Computed values

Task: estimate the GGA-PBEsol result for trigonal HgZn2SeTe2 (space group P3m1).
Answer: average volume per atom 28.1 Å³/atom

Task: estimate the DFT-LDA result for orthorhombic TiNbMo2 (space group Imm2).
Answer: average volume per atom 15.7 Å³/atom

Q: What does PET-OMat-S (machine-learned potential) give for orthorhombic Ta3CN2 (space group Amm2)?
A: The average volume per atom is 11.7 Å³/atom.

Task: estimate the PBE+D3(BJ) result for monoclinic HfZrSe2Te2 (space group P2/m).
Answer: average volume per atom 26.6 Å³/atom

Task: estimate the GGA-PBEsol result for orthorhombic ZrTiSe2S2 (space group Cmmm).
Answer: average volume per atom 22.2 Å³/atom

Task: estimate the MACE-MPA-0+D3(BJ) (machine-learned potential) result for NaLiCu2Hf4Se10 (space group Amm2).
Answer: average volume per atom 21.6 Å³/atom

Task: estimate the MACE-MPA-0 (machine-learned potential) result for TiSnS4 (space group Imma).
Answer: average volume per atom 22.2 Å³/atom

Q: What does PET-MAD-S 1.6+D3(BJ) (machine-learned potential) give for monoclinic Bi2Sb2SeS3Te2 (space group Pm)?
A: The average volume per atom is 28.3 Å³/atom.

Q: What does r2SCAN meta-GGA give for orthorhombic Hf3Ni2Si3 (space group Cmcm)?
A: The average volume per atom is 15.1 Å³/atom.
Measurements on it find a volume of 15.35 Å³/atom (diffraction).

Task: estimate the GGA-PBE result for AlB2-type ScB2 (space group P6/mmm).
Answer: average volume per atom 10.1 Å³/atom
Experiment gives it a volume of 10.08 Å³/atom (diffraction).

Task: estimate the MACE-MPA-0 (machine-learned potential) result for orthorhombic Pb3GeSn2 (space group Imm2).
Answer: average volume per atom 36.7 Å³/atom

Task: estimate the PET-OMAD-S (machine-learned potential) result for GeSi5N8 (space group Pm).
Answer: average volume per atom 10.8 Å³/atom